| Compound | Space group | System | Theory | Remark | Result | experiment |
|---|---|---|---|---|---|---|
| GaAl2B2N5 | Imm2, orthorhombic | at 2 GPa | PET-OMAD-S (machine-learned potential) | - | average lattice thermal conductivity at 300 K 53.41 W/m·K; average κL at 300 K (isotopically pure) 55.79 W/m·K | - |
| CsInO2 | R3m, rhombohedral | - | DFT-PBEsol | doubtful: two programs disagree under PBEsol | average lattice thermal conductivity at 300 K 6.346 W/m·K; c-axis lattice thermal conductivity at 300 K 4.278 W/m·K; average κL at 300 K (isotopically pure) 6.348 W/m·K | - |
| MgCdZnO3 | P3m1, trigonal | - | DFT-r2SCAN | - | average lattice thermal conductivity at 300 K 16.44 W/m·K; lattice contribution to the thermal conductivity normal to the c axis at 300 K 20.80 W/m·K; c-axis lattice thermal conductivity at 300 K 7.726 W/m·K; average κL at 300 K (isotopically pure) 17.54 W/m·K | - |
| ZnGa2GeN4 | I-42m, tetragonal | - | PET-MAD-S 1.6+D3(BJ) (machine-learned potential) | - | average lattice thermal conductivity at 300 K 92.98 W/m·K; lattice contribution to the thermal conductivity normal to the c axis at 300 K 92.68 W/m·K; c-axis lattice thermal conductivity at 300 K 93.58 W/m·K; average κL at 300 K (isotopically pure) 104.9 W/m·K | - |
| MgZnSe2 | R3m, rhombohedral | +3% biaxial strain in the (0001) plane | DFT-r2SCAN | - | average lattice thermal conductivity at 300 K 9.196 W/m·K; lattice contribution to the thermal conductivity normal to the c axis at 300 K 9.538 W/m·K; c-axis lattice thermal conductivity at 300 K 8.511 W/m·K; average κL at 300 K (isotopically pure) 9.581 W/m·K | - |
| chalcopyrite MgSiN2 | I-42d, tetragonal | - | PET-OMat-S+D3(BJ) (machine-learned potential) | - | average lattice thermal conductivity at 300 K 57.94 W/m·K; lattice contribution to the thermal conductivity normal to the c axis at 300 K 60.83 W/m·K; c-axis lattice thermal conductivity at 300 K 52.16 W/m·K; average κL at 300 K (isotopically pure) 61.33 W/m·K | MgSiN2 (Pna21): thermal conductivity = 21.9 W/(m K) (ceramic), thermal conductivity = 23 W/(m K) (ceramic, 300 K), thermal conductivity = 23 W/(m K) (polycrystal, 300 K) |
| diamond-cubic Ge | - | - | DFT-r2SCAN | - | average lattice thermal conductivity at 300 K 61.52 W/m·K; average κL at 300 K (isotopically pure) 69.78 W/m·K | thermal conductivity = 60 W/(m K) (bulk) |
| SrPbMo2O8 | I-4 | - | PET-OMat-S (machine-learned potential) | - | average lattice thermal conductivity at 300 K 1.063 W/m·K; lattice contribution to the thermal conductivity normal to the c axis at 300 K 1.106 W/m·K; c-axis lattice thermal conductivity at 300 K 0.977 W/m·K; average κL at 300 K (isotopically pure) 1.067 W/m·K | - |